Within HSE06, cubic Ti<sub>3</sub>Te (Pm-3m) (remark: doubtful) is found to have a ⟨v<sub>F</sub>⟩ of 3.019 10⁵ m/s.
cubic ScZrRuIr (F-43m) was studied in r2SCAN (remark: doubtful), where its ⟨v<sub>F</sub>⟩ equals 3.730 10⁵ m/s.
Within r2SCAN+D3(BJ)-ATM, rhombohedral VTlF<sub>2</sub> (R-3m) (remark: doubtful) is found to have a ⟨v<sub>F</sub>⟩ of 9.531 10⁵ m/s.
Within HSE12s, cubic BaBi<sub>3</sub> (Pm-3m) (remark: doubtful) is found to have a ⟨v<sub>F</sub>⟩ of 7.808 10⁵ m/s.
Within HSE06, rhombohedral SrCu (R-3m) (remark: doubtful) is found to have a ⟨v<sub>F</sub>⟩ of 5.398 10⁵ m/s.
Within r2SCAN, rhombohedral Ca<sub>2</sub>NiCu (R3m) (remark: doubtful) is found to have a ⟨v<sub>F</sub>⟩ of 4.137 10⁵ m/s.
Within r2SCAN, Y<sub>2</sub>C electride is found to have a ⟨v<sub>F</sub>⟩ of 2.291 10⁵ m/s.
Experiment gives TmS (Fm-3m) an ordered moment of 4 μB (powder, for Tm, 1.7 K, neutron diffraction). TmS (Fm-3m) was studied in LDA, where its ⟨v<sub>F</sub>⟩ equals 0.311 10⁵ m/s, its spin polarization P close to the Fermi level equals -98.02 % and its highest spin moment of any atom equals 1.195 μ_B.
Within r2SCAN, cubic WMn<sub>2</sub>Si (Fm-3m) is found to have a ⟨v<sub>F</sub>⟩ of 2.185 10⁵ m/s.
tetragonal MgZr<sub>2</sub>Ti (P4/mmm) was studied in PBEsol (remark: doubtful), where its ⟨v<sub>F</sub>⟩ equals 2.799 10⁵ m/s.
Within SOGGA, cubic VCrFe<sub>2</sub> (F-43m) (remark: doubtful) is found to have a ⟨v<sub>F</sub>⟩ of 2.029 10⁵ m/s.
Within r2SCAN, hexagonal HfN (P6<sub>3</sub>/mmc) (remark: doubtful) is found to have a ⟨v<sub>F</sub>⟩ of 5.092 10⁵ m/s.
Within BLYP, hexagonal Ag<sub>3</sub>Al (P-6m2) (remark: doubtful) is found to have a ⟨v<sub>F</sub>⟩ of 11.47 10⁵ m/s.
TiIn (Pmma) was studied in LDA (remark: doubtful), where its ⟨v<sub>F</sub>⟩ equals 2.007 10⁵ m/s.
Zr2PdAl (P4/mmm) was studied in HSE06 (remark: doubtful), where its ⟨v<sub>F</sub>⟩ equals 4.504 10⁵ m/s.
Within PBEsol, δ-TiH2 (Fm-3m) is found to have a ⟨v<sub>F</sub>⟩ of 1.948 10⁵ m/s.
tetragonal TiPtNiZn (I-4m2) was studied in WC, where its ⟨v<sub>F</sub>⟩ equals 1.645 10⁵ m/s.
Within r2SCAN+SOC, TaRhAl2 (P4/mmm) (remark: doubtful) is found to have a ⟨v<sub>F</sub>⟩ of 5.321 10⁵ m/s.
Within PBEsol, L12 Au<sub>3</sub>Cu is found to have a ⟨v<sub>F</sub>⟩ of 8.850 10⁵ m/s.
Within PBEsol, L12 Pt<sub>3</sub>Ag (Pm-3m) (remark: doubtful) is found to have a ⟨v<sub>F</sub>⟩ of 4.042 10⁵ m/s.
tetragonal HfTiPdCu (P4mm) was studied in LDA (remark: doubtful), where its ⟨v<sub>F</sub>⟩ equals 3.732 10⁵ m/s.
Within PBEsol, rhombohedral Mg<sub>2</sub>InN (R-3m) (remark: doubtful) is found to have a ⟨v<sub>F</sub>⟩ of 5.549 10⁵ m/s.
tetragonal Sc<sub>2</sub>RuSn (P4/mmm) was studied in vdW-DF-cx, where its ⟨v<sub>F</sub>⟩ equals 4.861 10⁵ m/s.
Within LDA, AuAgIn (I4mm) (remark: doubtful) is found to have a ⟨v<sub>F</sub>⟩ of 11.38 10⁵ m/s.